Calculated properties

* Mg3CdZn4O8 in Pm, +3% biaxial strain in the (001) plane: DFT (PBE) maximum distance from Mg to its first-shell neighbors 2.045 Å, strain perpendicular to the (001) plane -3.493 %
* monoclinic WMo4As3P2 in Cm, (010) in-plane biaxial strain of -1%: DFT (PBE) theoretical bandgap 0.00 eV
* TaP in P-6m2, on the lattice of MoP: optB88-vdW DOS within ~0.2 eV of EF 0.155 states/eV per atom, average electron speed at the Fermi level 4.355 10⁵ m/s, Hill-averaged shear modulus GH 148.0 GPa, VRH-averaged elastic modulus E 377.1 GPa, C11 368.9 GPa, C12 183.3 GPa
* tetragonal MnFeCo3Ni3 in P-4m2: SCAN net magnetic moment μ 1.65 μB/atom
* tetragonal BaPbHf2O6 in P4/mmm: r²SCAN+rVV10 theoretical bandgap 3.92 eV
* orthorhombic YNiBO4 in Pnma: DFT (r2SCAN) net magnetic moment μ 0.00 μB/atom
* rhombohedral Bi2RuTiO6 in R3: DFT (r2SCAN) hole eff. mass (directional harmonic avg.) 1.648 m_e
* cubic HfPtSi in F-43m: rev-vdW-DF2 hole eff. mass (directional harmonic avg.) 0.426 m_e, Hill-averaged shear modulus GH 66.14 GPa, VRH-averaged elastic modulus E 175.4 GPa, C11 233.2 GPa, C12 135.6 GPa
* orthorhombic Gd2EuO3 in Imm2, uniaxial [100] strain of +4.5%: DFT (PBE) unit cell dimension a 4.003 Å, b 11.43 Å, cell length c 5.295 Å, theoretical density 7.049 g/cm3, mean distance to the closest neighbouring atom 2.311 Å, shortest Gd–neighbor distance in the first coordination shell 2.272 Å
* SnGeSi2O8 in Pmmm: PBE0@PBE theoretical bandgap 4.41 eV
* Ruddlesden-Popper Sr3Fe2O6, (110) in-plane biaxial strain of -2.4%: PET-OMat-S (machine-learned potential) atomic volume 13.8 Å3/atom
* tetragonal AsF5 in I4/m, (001) in-plane biaxial strain of +1.6%: r²SCAN+D4 strain energy 0.467 meV/atom, average in-plane stress (tensile positive) 0.347 GPa
* cubic AuLiZn2 in Fm-3m: vdW-DF-cx atomic volume 14.6 Å3/atom
* tetragonal Cs2SrV4O12 in P4/mmm: MACE-MPA-0 (machine-learned potential) atomic volume 19.7 Å3/atom; vs experimental value: volume = 18.41 Å³/atom (diffraction)
* monoclinic HgMnS2 in Cm: DFT (PBEsol) hole eff. mass (directional harmonic avg.) 1.128 m_e, max. atomic spin moment ms 4.054 Bohr magnetons
* B32 LiCd: DFT (PBEsol) atomic volume 17.8 Å3/atom